DFT results

* cubic perovskite CsMgF3: r2SCAN meta-GGA V/N 14.8 Å3/atom
* SrPbTi2O6 (space group Amm2): GGA-PBE calculated electronic band gap 2.34 eV; vs measured: Pb0.5Sr0.5TiO3 (alloy): optical gap = 3.55 eV (film)
* BaSrScTaO6 (space group P42/mmc): PW91 electron effective mass 0.54 m_e
* Cd2SeTe (space group Cm), -1% biaxial strain in the (001) plane: PET-OMAD-S (machine-learned potential) V/N 30.7 Å3/atom
* cubic PbHfO3 (space group Pm-3m), at 12 gigapascals: GGA-PBEsol V/N 13.2 Å3/atom; vs measured: PbHfO3 (Pbam) at ambient pressure: volume = 14.12 Å³/atom (diffraction)
* LiScF4 (space group R-3m): r2SCAN meta-GGA V/N 11.0 Å3/atom
* Al3BN4 (space group Cmc21): r2SCAN meta-GGA hole conductivity effective mass (directional harmonic mean) 0.681 m_e
* InAl3O6 (space group Cm): r2SCAN meta-GGA electron effective mass 0.34 m_e
* Ba2FeTaO6 (space group P4/mmm), +1.5% shear strain between [001] and [110]: DFT-LDA electronic DOS in a window of about ±0.2 eV centered on the Fermi energy 0.264 states/eV per atom, near-EF spin polarization -42.23 %, largest atomic spin magnetic moment 2.728 μ_B, E_strained − E_unstrained 0.985 meV per atom, τ 1.657 GPa
* La2RuAlO6 (space group P4/mmm), at 3 gigapascals: GGA-PBEsol volume change -1.375 %
* B2 NiAl: PET-OMAD-S (machine-learned potential) K0 156 GPa; vs measured: bulk modulus = 158 GPa
* ZnGeN2 (space group P21/c): PET-MAD-S 1.6+D3(BJ) (machine-learned potential) structural energy difference relative to the R3m form -99.81 meV per atom
* Hf2ZrNbO8 (space group Pmm2), -2% equibiaxial strain in (001): GGA-PBE E_strained − E_unstrained 16.64 meV per atom, avg. in-plane stress (+ = tension) -11.89 GPa
* CdO (space group Fm-3m): GGA-PBEsol V/N 12.9 Å3/atom; vs measured: volume = 12.95 Å³/atom (diffraction)
* HfZrSe3Te (space group P3m1), under biaxial strain of +1% in the (0001) plane, other dimensions fixed: r2SCAN+D3(BJ) mean nearest-neighbour distance 2.720 Å, shortest Se–neighbor distance in the first coordination shell 2.660 Å, distance from Se to its farthest first-shell neighbor 2.706 Å
* KLiTa2O6 (space group Cmmm): GGA-PBEsol V/N 12.3 Å3/atom
* In2PAs (space group R3m): PBE0 calculated electronic band gap 1.21 eV
* hexagonal Li3Sb (space group P63/mmc): DFT-LDA K0 33 GPa
* CdPbO2 (space group P4mm): rVV10 E_form -1.02 eV per atom
* TaMoS3Se (space group P3m1), -2% equibiaxial strain in (0001): PBE+D3(BJ) out-of-plane strain ε⊥ for the (0001) orientation 0.585 %
* Mo (space group Im-3m): PET-MAD-S 1.6 (machine-learned potential) modulus of rigidity (Hill average) 102.0 GPa, Young's modulus (Voigt–Reuss–Hill average) 256.1 GPa, single-crystal elastic constant C11 309.4 GPa, single-crystal elastic constant C12 106.3 GPa, single-crystal elastic constant C44 102.4 GPa, νH 0.255; vs measured: shear modulus = 123 GPa (isotropic-solid value), Young's modulus = 324 GPa (bcc), C11 = 463 GPa (bcc, single crystal, 300 K), C12 = 176 GPa (bcc, single crystal, 298 K), C44 = 110 GPa (single crystal, 293 K, ultrasonic), Poisson's ratio = 0.32 (isotropic)
* zinc-blende CdS: GGA-PBEsol D_calc 4.856 g/cc, mean nearest-neighbour distance 2.522 Å, cell length a 5.825 Å, minimum Cd–neighbor distance d_min 2.522 Å; vs measured: density = 4.82 g/cm³ (cubic), a = 5.82 Å (cubic, X-ray diffraction)
* BaSc2Si2O8 (space group P-3): rigid-ion Morse (force field) (remark: doubtful: it relaxed to a cell whose proportions differ from the given one's by over 8%) lowest q = 0 optical phonon frequency ν_opt (minus sign if imaginary) 83.98 cm⁻¹
* Fe3Si (space group Pm-3m): WC electronic DOS in a window of about ±0.2 eV centered on the Fermi energy 0.930 states/eV per atom, average Fermi velocity 2.106 10⁵ m/s, near-EF spin polarization -43.49 %, largest atomic spin magnetic moment 2.025 μ_B; vs measured: Fe3Si (Fm-3m): ordered moment = 2.2 μB (for Fe)
* Fe3Sn (space group P63/mmc), spin polarisation off: GGA-PBEsol V/N 12.3 Å3/atom; vs measured: Fe3Sn (P63/mmc): volume = 13.98 Å³/atom (diffraction)
* sphalerite (ZnS), -1.2% equibiaxial strain in (001): HSE06@PBE calculated electronic band gap 3.16 eV; vs measured: ZnS (sphalerite, F-43m): band gap = 3.8 eV (p-type)
* La3Fe4Al7 (space group Immm): GGA-PBE net magnetization 0.00 Bohr magnetons per atom
* GaAlO3 (space group R3), +3% biaxial strain in the (0001) plane: PET-OMat-S (machine-learned potential) V/N 10.4 Å3/atom
* wurtzite InP (space group P63mc), +2.25% shear strain between [11-20] and [1-100]: PET-OMat-S (machine-learned potential) lowest q = 0 optical phonon frequency ν_opt (minus sign if imaginary) 52.67 cm⁻¹
* gamma-TiCu (space group P4/nmm), -0.75% equibiaxial strain in (110): GGA-PBEsol out-of-plane strain ε⊥ for the (110) orientation 0.556 %
* Sc2Ge2S5 (space group P-3m1): GGA-PBE calculated minimum direct band gap 0.940 eV
* Sc2Ti2Se7 (space group C2/m): GGA-PBEsol D_calc 4.220 g/cc, mean nearest-neighbour distance 2.461 Å, cell length a 7.716 Å, lattice parameter b 11.50 Å, unit-cell edge length c 6.586 Å, conventional unit cell angle β 95.89 °